InGaAlP3 [P3m1] by PBE → mean atomic volume 23 A^3/atom
Cd5ZnSe6 [R3] by PBEsol → mean atomic volume 27 A^3/atom
ordered In0.5Ga0.5P0.5As0.5 [P3m1], at 4 GPa by GFN1-xTB (tight binding) → mean atomic volume 23 A^3/atom
MgCd2MnS4 [Pm] by PBEsol → mean atomic volume 23 A^3/atom
1T-NbSe2 [P-3m1], -1.5% biaxial strain in the (0001) plane by r2SCAN+rVV10 → mean atomic volume 22 A^3/atom [measured: unstrained NbSe2 (P-6m2): volume 22.24 Å³/atom (diffraction)]
ordered Ta0.5Nb0.5N [Pmm2] by PET-MAD-S 1.6 (machine-learned potential) → mean atomic volume 11 A^3/atom
SrFCl [F-43m] by LDA → mean atomic volume 21 A^3/atom [measured: SrFCl (P4/nmm): volume 19.74 Å³/atom (diffraction)]
VSeS [P-6m2] by PBE+D3(BJ) → mean atomic volume 18 A^3/atom